Crystal; Symmetry; Case; Theory; Remark; Result; measured
tetragonal CdHgZn2S4; P-42m, #111; +3.6% shear strain between [110] and [001]; DFT-HSE06; without LO-TO splitting; highest phonon wavenumber at q = 0 (without LO–TO splitting) 305 1/cm; -
monoclinic Ba2SnS4; P21/m, #11; -; DFT-PBEsol; -; "vt (polycrystal) 1.658 km s⁻¹; elastic-constant Debye temperature TD 181.0 K"; -
orthorhombic Pb7CdTe8; Pmmm, #47; -; DFT-HSE06; -; "theoretical density 7.937 g/cc; average distance from each atom to its closest neighbor 3.196 Å; unit cell dimension a 4.558 Å; b-axis length 6.501 Å; unit-cell parameter c 18.24 Å; average of the 6 shortest interatomic distances from the Cd site 3.131 Å"; -
NaAuS; Cmcm; -; DFT-PBEsol; -; "vt (polycrystal) 1.146 km s⁻¹; elastic-constant Debye temperature TD 135.1 K"; -
rhombohedral Mg2CdZn2O5; R3m, #160; -; DFT-r2SCAN; -; "theoretical density 4.891 g/cc; average distance from each atom to its closest neighbor 1.983 Å; unit cell dimension a 3.286 Å; unit-cell parameter c 40.49 Å; average of the 4 shortest interatomic distances from the O site 2.020 Å"; -
Ga2NAs; R3m; -; DFT-r2SCAN; -; "density of states N(E) averaged over approximately EF ± 0.2 eV 0.110 states/eV per atom; mean ρ0 × λ over crystal directions 57.68 10⁻¹⁶ Ω m²; ρλ figure of merit for basal-plane transport 46.01 10⁻¹⁶ Ω m²; c-axis resistivity scaling figure of merit (ρ0λ) 117.1 10⁻¹⁶ Ω m²"; -
hexagonal BaRh3B2; P6/mmm, #191; -; r²SCAN+SOC; -; formation energy from the elements -0.5 eV/atom; -
monoclinic Sc2InAlN4; C2/m, #12; -; DFT-r2SCAN; without LO-TO splitting; highest phonon wavenumber at q = 0 (without LO–TO splitting) 669 1/cm; -
trigonal ZnYAl4; P-3m1, #164; on the lattice of MgYAl4; DFT-PBEsol; -; calculated E_gap 0.0 eV; -
orthorhombic Ba2Mn2FeCoP4; C222, #21; at 3 GPa; DFT-r2SCAN; -; density of states N(E) averaged over approximately EF ± 0.2 eV 0.655 states/eV per atom; -
tetragonal LaIn2HgSi; I4mm, #107; -; DFT (LDA); -; density of states N(E) averaged over approximately EF ± 0.2 eV 0.481 states/eV per atom; -
orthorhombic TaNb2Mo3; Cmmm, #65; -; DFT-r2SCAN; without LO-TO splitting; highest phonon wavenumber at q = 0 (without LO–TO splitting) 251 1/cm; -
TaNb2Sb3; I41md; -; MACE-MPA-0 (machine-learned potential); -; cell volume per atom 22 Å³/atom; -
Ag2MgGeS2Se2; Fmm2; -; AM05; doubtful; reciprocal of the direction-averaged inverse hole effective mass 0.232 m₀; -
orthorhombic LaYMn2Co2P4; C222, #21; -; SCAN; doubtful: it includes the strain energy of another functional's geometry; formation energy from the elements -1.0 eV/atom; -
VRuAuZn; F-43m; -; MACE-MPA-0 (machine-learned potential); without LO-TO splitting; highest phonon wavenumber at q = 0 (without LO–TO splitting) 183 1/cm; -
trigonal ZrW2SSe5; P3m1, #156; -; DFT-PBEsol; -; density of states N(E) averaged over approximately EF ± 0.2 eV 0.340 states/eV per atom; -
orthorhombic P2Se5; Fdd2, #43; -; BLYP; -; calculated minimum vertical band gap 1.383 eV; -
WNi4; R-3m; -; DFT-r2SCAN; -; cell volume per atom 12 Å³/atom; WNi4 (I4/m): volume = 11.67 Å³/atom (diffraction)
trigonal Zn6Se5Te; P3m1, #156; -; DFT-PBEsol; -; cell volume per atom 23 Å³/atom; -
rhombohedral LaAuO2; R-3m, #166; +1% biaxial strain in the (0001) plane; DFT-HSE06; -; cell volume per atom 20 Å³/atom; -
monoclinic La2Pb2SO3Cl2; Pm, #6; -; DFT-HSE06; -; maximum zone-centre vibrational frequency of the computational cell 460.2 1/cm; -
Ba2Ag5BiSe5S; Cm; -; DFT-PBEsol; -; bulk elastic modulus 54 GPa; -
trigonal GaB2NSb2; P3m1, #156; -; AM05; -; formation energy from the elements 0.1 eV/atom; -